Calculated properties

| crystal | space group | case | functional | remark | calculated Eg [eV] | experimental value |
|---|---|---|---|---|---|---|
| Zn2SSe | P3m1 | (11-20) surface, 7.8 Å film | DFT-LDA | - | 2.33 | - |
| NbS₂Cl₂ | C2/m | 2D sheet, 1 layer | PBE0@PBE | - | 3.28 | bulk NbS2Cl2 (C2/m): band gap = 1.89 eV (single crystal, 298 K, indirect, optical absorption) |
| AlBN₂ | P3m1 | - | DFT (PBE) | - | 4.21 | - |
| SbVTe4 | Pmn21 | (100) surface, 7.2 Å film | DFT (PBEsol) | - | 0.00 | - |
| SnZnSbP | Cc | - | r2SCAN meta-GGA | - | 0.53 | - |
| GaInSe₂ | P6₃mc | 2D sheet, 4 layers | HSE06@PBE | - | 1.17 | - |
| c-silicon | - | (111) surface plane, 9.4 Å film, hydrogen-capped | DFT (PBEsol) | - | 1.22 | bulk Si (diamond, Fd-3m): band gap = 1.14 eV (298 K) |
| hcp gold | P6₃/mmc | (0001) surface plane, 21.9 Å film | DFT (PBEsol) | - | 0.00 | bulk Au (Fm-3m): band gap = 0 eV (a metal, no gap) |
| rutile tin dioxide | - | (001) surface plane, 6.4 Å film | PBE0@PBE | - | 3.17 | bulk SnO2 (P42/mnm): band gap = 3.6 eV (bulk) |
| ZrSnSe4 | C2/m | sheet, 2 layers | vdW-DF-cx | - | 0.00 | - |
| boron nitride (BN) | P-6m2 | - | HSE06 hybrid DFT | - | 5.65 | optical gap = 6.04 eV (deep-UV cryogenic micro-photoluminescence of the exciton) |
| antiperovskite Rb3AuO | Pm-3m | - | HSE06@PBE | - | 1.37 | - |
| Al₃PAsSb | Imm2 | (010) surface plane, 6.2 Å film | HSE06 hybrid DFT | - | 0.45 | - |
| L10 GaMn | - | (110) surface plane, 15.3 Å film | revPBE | - | 0.00 | - |
| SbVC₂ | R3m | 2D sheet, 2 layers | HSE06 hybrid DFT | doubtful: the step to a band edge, which was taken from another method's bands, may not hold here | 0.61 | - |
| AlInSb₂ | P3m1 | (11-20) surface plane, 6.7 Å film | r2SCAN meta-GGA | - | 0.76 | - |